{"compound": "WRuIr2", "space_group": "Ama2", "method": "PBEsol+DMFT", "computed E_gap [eV]": 0.0}
{"compound": "Bi1 Na2 O6 Ta1", "space_group": "No. 146", "method": "HSE06", "computed E_gap [eV]": 2.9}
{"compound": "K2NaInI4", "space_group": "P2/m", "system": "-0.75% uniaxial strain along [010]", "method": "HISS+SOC", "computed E_gap [eV]": 3.6}
{"compound": "F2 Hg3 Te2", "space_group": "No. 199", "method": "PBEsol", "computed E_gap [eV]": 1.2}
{"compound": "MgPb2SnS4", "space_group": "P2/m", "system": "+1.2% uniaxial strain along [100]", "method": "PBEsol", "computed E_gap [eV]": 0.0}
{"compound": "BaPt3Ag2", "space_group": "P6/mmm", "method": "HSE06", "computed E_gap [eV]": 0.0}
{"compound": "Ge1 Ir1 Ru1", "space_group": "No. 189", "method": "rev-vdW-DF2", "computed E_gap [eV]": 0.0}
{"compound": "Br1 Cs2 I3 Rb2", "space_group": "No. 8", "method": "DD-PBE0", "computed E_gap [eV]": 6.2}
{"compound": "Al1 Au1", "space_group": "No. 129", "method": "HSEsol", "computed E_gap [eV]": 0.0, "experiment": "Al1 Au1 (phase not stated): band gap 0 eV (metallic, no gap)"}
{"compound": "Mg1 Te3 Zn2", "space_group": "No. 156", "method": "HSE06", "computed E_gap [eV]": 2.2}
{"compound": "S2 Se1 Te1 Zn4", "space_group": "No. 8", "system": "uniaxial ε_[100] = +3.6%, ε⊥ = 0", "method": "r2SCAN", "computed E_gap [eV]": 1.0}
{"compound": "CdHgS2", "space_group": "P3m1", "system": "1 + 1 superlattice", "method": "AM05", "computed E_gap [eV]": 0.2}
{"compound": "RbCsMgBrCl3", "space_group": "I4mm", "method": "DD-r2SCANH", "computed E_gap [eV]": 7.9}
{"compound": "zinc diphosphide (ZnP2)", "space_group": "No. 33", "method": "DSH", "computed E_gap [eV]": 2.2, "experiment": "ZnP2 (P43212): band gap 2.22 eV (roughly, an indirect gap, at 4.2 K, by optical absorption, on a single crystal)"}
{"compound": "2H-gallium monoarsenide", "system": "-1% isotropic strain within the (11-20) plane", "method": "HSE06", "computed E_gap [eV]": 1.4, "experiment": "unstrained GaAs (cubic, F-43m): band gap 1.42 eV (direct)"}
{"compound": "Hf1 N3 Ru1 V1", "space_group": "No. 44", "system": "keeping the HfTiVN3 lattice", "method": "HSE06", "remark": "doubtful: the cell isn't fully relaxed", "computed E_gap [eV]": 0.0}